With r2SCAN meta-GGA, we obtain for an As substitutional on S (As_S) in NbLi3S4 in P-43m, No. 215 (12.5% As-doped) a net spin moment of the cell of 1 μB and a largest spin moment on one atom of 0.330 μB.
Calculations on the (100) surface plane of N-melilite (Y2Si3N4O3) (film thickness 7.6 Å) with DFT (PBEsol) yield an electron affinity of 3.0 eV.
In experiments on V2O5 (Pmmn), the electron affinity is 6.46 eV. With PBE+U, we obtain for the (010) surface of α-V2O5 in Pmmn (17.3 Å film) an electron affinity of 5.0 eV.
With r2SCAN+rVV10, we obtain for a Si substitutional on Hf (Si_Hf) (site 2 of 2) in ordered Hf0.75Zr0.25O2 in P-4m2, No. 115 (16.7% Si-doped) a computed widest gap near the Fermi level of 4.873 eV and a computed gap between filled and empty levels of 4.873 eV.
Calculations on the Al2Zn(001) surface in Immm, No. 71 (film thickness 8.5 Å) with DFT-LDA (remark: doubtful: it includes the strain energy of another functional's geometry) yield a surface energy of 1.1 J/m2.
Calculations on L12 Zn3Ti in Pm-3m, No. 221 with MS2 (remark: doubtful: it includes the strain energy of another functional's geometry) yield a formation energy of -0.2 eV/atom.
Measurements on WS2 (monolayer 1H, P63/mmc) find an optical gap of 2.1 eV (monolayer, 78 K, photoluminescence). With PBE0@PBE, we obtain for a 2D sheet of tungstenite (tungsten(IV) sulfide) in P63/mmc, No. 194 (thickness of 2 layers) a computed band gap of 2.6 eV.
Calculations on BiCoZr in F-43m, No. 216 with r2SCAN meta-GGA yield a computed band gap of 1.1 eV.